Simulation summary

- rocksalt caesium bromide: PBEsol lattice constant a 7.201 angstrom [experiment: a = 7.23 Å (β, rock-salt)]
- L10 CoPt (110) (No. 123), thickness t = 3.8 Å: PBEsol vacuum work function 5.3 eV
- GeSiO4 (No. 20), Ga replacing Ge, sublattice concentration 1/4: PBEsol lattice constant a 7.146 angstrom, unit-cell edge length b 7.168 angstrom, lattice constant c 6.987 angstrom, ⟨d⟩ from the doped site to its 4 NNs 1.821 angstrom, per-atom volume change ΔV/V_0 1.896 %
- orthorhombic tridymite (SiO2) (C2221): PBE enthalpy of formation -2.6 eV atom⁻¹ [experiment: SiO2 (alpha quartz, P3121): formation enthalpy -910.94 kJ/mol]
- AgGa4 (No. 68): PBEsol calculated density 7.021 g cm⁻³, mean nearest-neighbor separation 2.626 angstrom, lattice constant a 5.456 angstrom, lattice constant c 5.608 angstrom, average distance from Ag to its 8 nearest neighbors 2.682 angstrom
- W2Mo2S5Se3 (No. 8): PBE+D3(BJ) lattice constant a 12.46 angstrom, unit-cell edge length b 3.204 angstrom, lattice constant c 11.08 angstrom, calculated density 7.251 g cm⁻³, mean nearest-neighbor separation 2.431 angstrom, ∠(a, c) of the conventional cell 97.84 degrees
- FeCoNi (No. 107), neutral Co-on-Fe antisite defect, vs. pure elements, 27 atoms/cell: PBEsol ΔE_f 0.0 eV
- Li4Al3GaO8 (No. 1): r2SCAN+rVV10 (remark: doubtful: it includes the strain energy of another functional's geometry) ΔE_mix vs. Pna21 LiGaO2 and Pna21 LiAlO2 1.920 meV per atom
- beta-tin elemental silicon (001) (No. 141), thickness t = 5.3 Å: SCC-DFTB (tight binding) surface energy σ 0.5 J/m^2 [experiment: Si (Fd-3m): surface energy 1.23 J/m² ({111} implied)]
- Ge2Si (100) (No. 74), H-terminated 4.0 Å slab: PBEsol calculated min. direct gap 2.035 eV
- Fe2CoNi3B6 (No. 38), Pd replacing Ni (site 2 of 2), sublattice concentration 1/6: PBEsol substitution energy 1.1 eV
- GaAlAsSb (No. 160): PBEsol electron effective mass 0.08 m_0
- rutile germanium(IV) oxide (100), thickness t = 4.5 Å: PBE+D3(BJ) conduction band minimum below the vacuum level 5.9 eV
- W5Mo2 (100) (No. 69), thickness t = 7.9 Å: r2SCAN density of states within about 0.2 eV of the Fermi energy 0.801 states/eV per atom
- B2 MgAg (No. 221): PBEsol average volume per atom 18 A^3/atom [experiment: volume 18.16 Å³/atom (diffraction)]
- SnSiO4 (010) (No. 65), thickness t = 9.7 Å: PBEsol calculated band gap E_g 1.4 eV
- NbSSe (P-3m1), sheet, 2 layers: vdW-DF-cx calculated band gap E_g 0.0 eV
- CaCo2As2 (I4/mmm), Cu substituting for Co, 10% Cu: PBEsol lattice constant a 3.981 angstrom, lattice constant c 10.08 angstrom, ⟨d⟩ from the doped site to its 4 NNs 2.376 angstrom, per-atom volume change ΔV/V_0 0.789 %
- Fe2PtPdB2 (Fmm2): PBE average volume per atom 11 A^3/atom
- γ''-Ni3Nb (100) (No. 139), thickness t = 7.3 Å: PBEsol (remark: doubtful: it includes the strain energy of another functional's geometry) surface energy σ 2.9 J/m^2
- Mo4S2AsTe5 (Cm), middle pair: rVV10 (remark: doubtful: the moment doesn't fit the electron count, so bands are partly filled on this k-mesh) total magnetic moment per cell 0.709 μB, largest local spin magnetic moment μ_spin 0.106 μB
- CuBiOTe (No. 129), Zn replacing Cu, sublattice concentration 1/8: PBEsol density of states within about 0.4 eV of the Fermi energy 0.134 states/eV per atom
- cuprite-type disilver oxide (111), thickness t = 8.1 Å: PBE+D3(BJ) conduction band minimum below the vacuum level 4.5 eV
- Hf4C3N (No. 221), Se replacing C, sublattice concentration 1/12: WC (remark: doubtful: it includes the strain energy of another functional's geometry) substitution energy 2.1 eV